DFT results

* HfTiV2O8 (Imm2), -0.8% biaxial strain in the (001) plane: LDA a-axis lattice constant 6.375 Å, lattice parameter b 6.444 Å, lattice constant c 5.932 Å, mass density 6.218 g/cm3, nearest-neighbor distance averaged over all atoms 1.881 Å, minimum first-shell coordination distance d_min of V 1.852 Å
* thortveitite-type In2Ge2O7 (C2/m): PBEsol a-axis lattice constant 6.654 Å, lattice parameter b 8.868 Å, lattice constant c 4.960 Å, mass density 5.649 g/cm3, nearest-neighbor distance averaged over all atoms 1.823 Å, conventional-cell β 102.1 ° [experiment: a = 6.647, b = 8.773, c = 4.918 Å (300 K, X-ray diffraction, on the paper's own axes)]
* Co2NiCu2Al5 (P4mm), -1.5% biaxial strain in the (001) plane: PBEsol a-axis lattice constant 2.812 Å, lattice constant c 15.00 Å, mass density 6.140 g/cm3, nearest-neighbor distance averaged over all atoms 2.465 Å, minimum first-shell coordination distance d_min of Cu 2.550 Å, d_max from Cu to its first coordination shell 3.072 Å
* ordered Sn0.25Si0.25Ge0.5 (C2/m), (001) in-plane biaxial strain of +2%: PBE a-axis lattice constant 14.16 Å, lattice parameter b 4.244 Å, lattice constant c 7.155 Å, mass density 4.591 g/cm3, nearest-neighbor distance averaged over all atoms 2.507 Å, minimum first-shell coordination distance d_min of Ge 2.430 Å
* W2Cr (P-3m1): PBE a-axis lattice constant 2.905 Å, lattice constant c 6.200 Å, mass density 15.38 g/cm3, nearest-neighbor distance averaged over all atoms 2.593 Å
* HfVO4 (I-4m2), I-4m2 starting geometry: PBEsol a-axis lattice constant 3.840 Å, lattice constant c 9.925 Å, mass density 6.657 g/cm3, nearest-neighbor distance averaged over all atoms 1.947 Å, shortest interatomic distance involving V 1.930 Å
* tetragonal Pt2Si: PBE a-axis lattice constant 3.968 Å, lattice constant c 6.021 Å, mass density 14.65 g/cm3, nearest-neighbor distance averaged over all atoms 2.490 Å [experiment: a = 3.948, c = 5.963 Å (diffraction), density = 16.268 g/cm³ (X-ray)]
* Fe13Co3 (P4/mmm), (001) in-plane biaxial strain of -3%: PBE a-axis lattice constant 5.532 Å, lattice constant c 5.915 Å, mass density 8.283 g/cm3, nearest-neighbor distance averaged over all atoms 2.449 Å, minimum first-shell coordination distance d_min of Fe 2.446 Å, d_max from Fe to its first coordination shell 2.458 Å
* Zn3GeO4 (R3m), (0001) in-plane biaxial strain of +1%: rev-vdW-DF2 a-axis lattice constant 3.403 Å, lattice constant c 30.44 Å, mass density 5.431 g/cm3, nearest-neighbor distance averaged over all atoms 1.996 Å, minimum first-shell coordination distance d_min of O 1.973 Å, d_max from O to its first coordination shell 2.051 Å
* MnCo2Pd (P4mm), uniaxially strained by +1% along [110]: PBE a-axis lattice constant 2.760 Å, lattice constant c 6.787 Å, mass density 8.970 g/cm3, nearest-neighbor distance averaged over all atoms 2.502 Å, minimum first-shell coordination distance d_min of Pd 2.675 Å, d_max from Pd to its first coordination shell 2.760 Å
* ordered Ga0.5Al0.5Sb (R3m): PBE a-axis lattice constant 4.401 Å, lattice constant c 21.53 Å, mass density 4.693 g/cm3, nearest-neighbor distance averaged over all atoms 2.693 Å
* Ti3SiSe8 (C2/m): PBEsol a-axis lattice constant 11.05 Å, lattice parameter b 7.137 Å, lattice constant c 6.266 Å, mass density 5.399 g/cm3, nearest-neighbor distance averaged over all atoms 2.481 Å, conventional-cell β 90.97 °
* SrHfO3 (Imma), uniaxially strained by -0.5% along [100]: PBEsol a-axis lattice constant 5.727 Å, lattice parameter b 8.092 Å, lattice constant c 5.787 Å, mass density 7.779 g/cm3, nearest-neighbor distance averaged over all atoms 2.152 Å, minimum first-shell coordination distance d_min of Sr 2.499 Å [experiment: unstrained SrHfO3 (orthorhombic perovskite, Pnma): density = 7.6 g/cm³]
* ordered Ge0.75Si0.25 (P3m1): PBE a-axis lattice constant 4.005 Å, lattice constant c 6.610 Å, mass density 4.449 g/cm3, nearest-neighbor distance averaged over all atoms 2.451 Å
* M'-LuTaO4 (P2/c), uniaxially strained by +1.5% along [010]: r2SCAN a-axis lattice constant 5.054 Å, lattice parameter b 5.504 Å, lattice constant c 5.235 Å, mass density 9.623 g/cm3, nearest-neighbor distance averaged over all atoms 1.971 Å, minimum first-shell coordination distance d_min of Ta 1.876 Å [experiment: LuTaO4 (M'-type fergusonite, P2/a, P2/c): a = 5.237, b = 5.424, c = 5.058 Å (ceramic, P2/a setting, powder XRD, on the paper's own axes); unstrained LuTaO4 (phase not stated): density = 9.75 g/cm³]
* ZrNb5CN5 (P4mm), uniaxially strained by -0.8% along [001]: PBEsol a-axis lattice constant 3.130 Å, lattice constant c 13.18 Å, mass density 8.203 g/cm3, nearest-neighbor distance averaged over all atoms 2.162 Å, minimum first-shell coordination distance d_min of C 2.113 Å, d_max from C to its first coordination shell 2.213 Å
* ordered Hf0.5Ti0.5O2 (C2/m), (001) in-plane biaxial strain of -1.2%: PBEsol a-axis lattice constant 10.62 Å, lattice parameter b 3.831 Å, lattice constant c 7.779 Å, mass density 6.485 g/cm3, nearest-neighbor distance averaged over all atoms 1.957 Å, minimum first-shell coordination distance d_min of Hf 1.993 Å [experiment: unstrained Hf0.5Ti0.5O2 (Pbcn): density = 7.21 g/cm³]
* WMoS2Te2 (P-6m2): PBE+D3(BJ) a-axis lattice constant 3.308 Å, lattice constant c 12.99 Å, mass density 8.084 g/cm3, nearest-neighbor distance averaged over all atoms 2.567 Å, minimum first-shell coordination distance d_min of Te 2.690 Å, d_max from Te to its first coordination shell 2.690 Å
* Sr2ZrTiO6 (Amm2), 4 GPa: PBEsol a-axis lattice constant 7.892 Å, lattice parameter b 5.681 Å, lattice constant c 5.724 Å, mass density 5.310 g/cm3, nearest-neighbor distance averaged over all atoms 2.058 Å, minimum first-shell coordination distance d_min of Zr 1.989 Å
* EuMn6Ge5Si (Cmcm): PBE+U a-axis lattice constant 8.155 Å, lattice parameter b 17.96 Å, lattice constant c 5.188 Å
* In2GaP3 (P3m1), uniaxially strained by -0.75% along [0001]: PBEsol a-axis lattice constant 4.060 Å, lattice constant c 9.887 Å, mass density 4.616 g/cm3, nearest-neighbor distance averaged over all atoms 2.443 Å, minimum first-shell coordination distance d_min of P 2.344 Å, d_max from P to its first coordination shell 2.538 Å
* SnBi4Te7 (P-3m1), (0001) in-plane biaxial strain of +2.4%: rev-vdW-DF2 a-axis lattice constant 4.545 Å, lattice constant c 23.48 Å, mass density 7.305 g/cm3, nearest-neighbor distance averaged over all atoms 3.148 Å, minimum first-shell coordination distance d_min of Sn 3.196 Å, d_max from Sn to its first coordination shell 3.196 Å [experiment: unstrained SnBi4Te7 (hexagonal, tetradymite-like layered, P-3m1): a = 4.393, c = 23.982 Å (XRD)]
* PdSeS (Pca21): rev-vdW-DF2 a-axis lattice constant 5.777 Å, lattice parameter b 5.686 Å, lattice constant c 7.374 Å, mass density 5.963 g/cm3, nearest-neighbor distance averaged over all atoms 2.301 Å, minimum first-shell coordination distance d_min of Se 2.273 Å
* AlB7N8 (Imm2), 4 GPa: PBE+D3(BJ) a-axis lattice constant 2.567 Å, lattice parameter b 23.90 Å, lattice constant c 4.517 Å, mass density 2.573 g/cm3, nearest-neighbor distance averaged over all atoms 1.472 Å, minimum first-shell coordination distance d_min of Al 1.610 Å